PBEsol+DMFT predicts that Ni4CoCu3O8 (space group R-3m) has a largest local d moment surviving at long times in the paramagnet of 1.634 μ_B and a max. d-shell μ_inst of 1.762 μ_B. r2SCAN gives Co1 Fe1 Ga1 V1 (space group F4̄3m, #216) (-0.8% uniaxial strain along [001]) (remark: doubtful) a magnetic moment of 0.26 μ_B/atom. r2SCAN gives N4 Ta2 V1 W1 (space group P3m1, #156) (-1.2% biaxial strain in the (0001) plane) a mean density of states in a window of roughly ±0.2 eV centred on EF of 0.233 states/eV per atom, a ΔE vs. the undeformed cell of 7.400 meV/atom and a half-trace of the in-plane stress tensor (compression negative) of -9.640 GPa. vdW-DF3-opt2 gives S4 Se2 Sn2 W1 (space group C2/m, #12) (remark: doubtful: it includes the strain energy of another functional's geometry) a formation energy per atom of -0.41 eV/atom. PBEsol gives B6 Nb1 Sc2 (space group P6/mmm, #191) a mean density of states in a window of roughly ±0.2 eV centred on EF of 0.181 states/eV per atom. HSE06 predicts that Ag1 Hg1 La2 (space group Fm3̄m, #225) has a calculated VBM–CBM gap of 0.00 eV. rVV10 gives Nb4 Se10 W1 (space group R3m, #160) a V/N of 22.4 Å³ per atom. PET-OMat-S (machine-learned potential) gives Co3 Fe2 Pt1 (space group P3̄m1, #164) (-1.2% uniaxial strain along [0001]) a ΔE vs. the undeformed cell of 1.742 meV/atom and a uniaxial tensile stress (negative in compression) of -3.973 GPa. PET-OMAD-S (machine-learned potential) gives Ag1 As1 S1 Se1 (space group R3m, #160) a V/N of 19.4 Å³ per atom. r2SCAN+D3(BJ) predicts that Pt4 S7 Se3 Sn1 (space group P3m1, #156) (at 1.5 GPa) has a change in cell volume of -4.245 %. optB88-vdW predicts that PbSiC2 (space group Pmm2) (on the lattice of SnSiC2) (remark: doubtful) has an avg. Fermi velocity vF of 7.162 10⁵ m/s. vdW-DF3-opt1 gives Al3 Cu10 Ni1 (space group P3m1, #156) a mean density of states in a window of roughly ±0.4 eV centred on EF of 0.408 states/eV per atom. r2SCAN gives La2PtAs2 (space group P63/mmc) (-3% biaxial strain in the (0001) plane) a mean density of states in a window of roughly ±0.2 eV centred on EF of 0.293 states/eV per atom, a ΔE vs. the undeformed cell of 27.37 meV/atom and a half-trace of the in-plane stress tensor (compression negative) of -5.482 GPa. r2SCAN gives Li1 Mn1 Ru2 (space group R3̄m, #166) (at 9 GPa) a magnetic moment of 0.00 μ_B/atom. PBEsol predicts that cubic ZrPt₃ has a formation energy per atom of -1.06 eV/atom. When ZrPt3 (P63/mmc) is measured, the formation enthalpy is -552 kJ/mol, or -1.43 eV/atom (298 K). HSE06 predicts that C4 Hf1 Si2 Zr1 (space group P3m1, #156) (+4.5% biaxial strain in the (0001) plane) has a calculated VBM–CBM gap of 1.85 eV. r2SCAN predicts that Cu1 In5 Pd4 (space group P3m1, #156) (-2% biaxial strain in the (0001) plane) has an out-of-plane strain normal to (0001) of 2.341 %. PBEsol predicts that Co8 In3 Mn4 Zn1 (space group Pm3̄m, #221) has a mean density of states in a window of roughly ±0.4 eV centred on EF of 1.014 states/eV per atom, a spin polarization ratio near the Fermi energy of 24.67 % and a maximum atom-resolved spin moment of 3.178 μ_B. HLE16 predicts that MgHg2STe2 (space group Cm) has an electron band mass of 0.13 m_e. PET-OMat-S (machine-learned potential) gives Mo2 Ta5 (space group R3̄m, #166) an isotropic shear modulus μ (Hill approximation) of 51.08 GPa, a VRH Young's modulus of 141.5 GPa, a C11 of 264.1 GPa, a C12 of 172.6 GPa, a C13 of 171.0 GPa and a C33 of 286.0 GPa. LDA predicts that SnO (tin monoxide) (space group Pmn2₁, #31) (-1.5% biaxial strain in the (100) plane, other dimensions held) has a calculated VBM–CBM gap of 1.23 eV. Measurements on unstrained SnO (P4/nmm) find a band gap of 0.7 eV. MACE-MPA-0 (machine-learned potential) gives Ga2 In2 La2 O1 (space group I4/mmm, #139) a V/N of 25.3 Å³ per atom. GW (G0W0@HSE06) gives As4 B2 Ga1 In1 (space group P1, #1) (+1.5% biaxial strain in the (001) plane) a calculated minimum direct band gap of 0.662 eV. LDA predicts that Nb1 Se2 Te2 Ti1 (space group C2/m, #12) has a mean density of states in a window of roughly ±0.4 eV centred on EF of 0.737 states/eV per atom. r2SCAN gives Co4 Ir3 Rh1 (space group P4mm, #99) (at 1.5 GPa) a mean density of states in a window of roughly ±0.2 eV centred on EF of 1.045 states/eV per atom, a spin polarization ratio near the Fermi energy of -34.92 % and a maximum atom-resolved spin moment of 2.026 μ_B. TASK predicts that Mg1 Pb2 S4 Zn1 (space group Pmm2, #25) has an electron band mass of 0.35 m_e. PBEsol predicts that BeMg3S4 (space group P-43m) has an electron band mass of 0.27 m_e. r2SCAN+rVV10 predicts that Au4 Co3 Ir1 Te8 (space group R3̄m, #166) has a mean density of states in a window of roughly ±0.4 eV centred on EF of 0.300 states/eV per atom. PET-OMat-S (machine-learned potential) gives Ga2 O6 Ti7 (space group C2/m, #12) a lowest zone-center optical phonon frequency (negative if imaginary) of 117.1 cm^-1. r2SCAN predicts that Ge1 Pt8 (space group I4/mmm, #139) (on the lattice of Ru8Ge) has an average nearest-neighbor distance ⟨dNN⟩ of 2.651 Å and a mean Pt-site bond distance (CN = 12) of 2.693 Å. LDA gives Mo1 S3 Sr1 (space group Pm3̄m, #221) (at 3 GPa) a mean density of states in a window of roughly ±0.2 eV centred on EF of 0.473 states/eV per atom. r2SCAN predicts that InAl4P4As (space group I-4) has a C13 of 62.40 GPa, a C33 of 125.9 GPa, a C44 of 61.20 GPa, a Poisson's ratio (Hill) of 0.263, an empirically estimated Vickers hardness of 7.088 GPa and an isotropic aggregate VP of 6.754 km/s.